Calculations on Ta7Co6 (R-3m) (at 1.5 GPa) with EAM (force field) yield a mean atomic volume of 14 Å³/atom.
Calculations on Cr4AgHgSe8 (F-43m) with r2SCAN yield a mean atomic volume of 22 Å³/atom.
Measurements on YSi2 (P6/mmm) find a volume of 17.53 Å³/atom (diffraction). With BEEF-vdW, we obtain for YSi2 (Cmcm) a mean atomic volume of 20 Å³/atom.
With MACE-MPA-0+D3(BJ) (machine-learned potential), we obtain for C18H10Cl2O2Se2 (P-1) a mean atomic volume of 12 Å³/atom.
With PBEsol, we obtain for ScInO3 (P2/m) a mean atomic volume of 20 Å³/atom.
With PET-OMat-S (machine-learned potential), we obtain for MnFe7 (Im-3m) a mean atomic volume of 11 Å³/atom.
In the lab, TaO2 (I41/a) shows a volume of 11.31 Å³/atom (diffraction). Calculations on TaO2 (R-3m) with rVV10 yield a mean atomic volume of 13 Å³/atom.
With BEEF-vdW, we obtain for ordered Si0.5Sn0.5 (P3m1) a mean atomic volume of 28 Å³/atom.
With r2SCAN, we obtain for TiNbSi2As2 (P4mm) a mean atomic volume of 16 Å³/atom.
Calculations on Mg3Hg4Se2Te5 (R3m) (-1.6% strain applied along the [0001] axis) with PET-OMat-S (machine-learned potential) yield a mean atomic volume of 33 Å³/atom.
Calculations on Sn2PtS6 (C2/m) (-1% (001) biaxial strain) with rev-vdW-DF2 yield a mean atomic volume of 21 Å³/atom.
With PBEsol, we obtain for Ba2Sr2TiGeS8 (Pm) a mean atomic volume of 26 Å³/atom.
With r2SCAN, we obtain for Ba2Ir2Al7Sn (P2/m) a mean atomic volume of 22 Å³/atom.
Calculations on Ruddlesden-Popper Sr2SnO4 (I4/mmm) (-2% strain applied along the [110] axis) with PET-OMAD-S (machine-learned potential) yield a mean atomic volume of 15 Å³/atom.
Calculations on In4CuO7 (C2/m) (pressure: 16 GPa) with HSE06 yield a mean atomic volume of 11 Å³/atom.
Calculations on AgBC4N4 (P-43m) (pressure: 1.5 GPa) with PBEsol yield a mean atomic volume of 18 Å³/atom.